Computed values

With HSE06 hybrid DFT, we obtain for Sr$_{6}$Si$_{2}$NH (I4/m) a calculated least direct gap of 0.97 eV.

With r²SCAN+rVV10, we obtain for AuNa$_{2}$SbTe$_{4}$ (I$\bar{4}$2m) a volume of 29.0 Å³ per atom.

Calculations on MgThN2 (R-3m) with r2SCAN meta-GGA yield a formation energy of -1.32 eV per atom.

Calculations on CuLi$_{2}$Ge (Fm$\bar{3}$m) with r2SCAN meta-GGA yield a formation energy of -0.12 eV per atom.

Calculations on CsAlMo$_{2}$O$_{8}$ (cesium aluminum molybdate) (P$\bar{3}$) with r2SCAN meta-GGA yield a volume of 17.7 Å³ per atom. Experiment gives CsAlMo2O8 (P-3m1) a volume of 17.87 Å³/atom (diffraction).

Calculations on KCsO (P4/nmm) with r²SCAN+rVV10 yield a formation energy of -1.19 eV per atom.

With r²SCAN+rVV10, from the optical spectrum, we obtain for TaGa$_{3}$Si$_{2}$N$_{4}$ (P$\bar{6}$m2) a plasma energy of the free electrons of 6.94 eV.

With r2SCAN meta-GGA, we obtain for Na$_{2}$GeS$_{2}$ (P2$_{1}$/m) a volume of 24.5 Å³ per atom.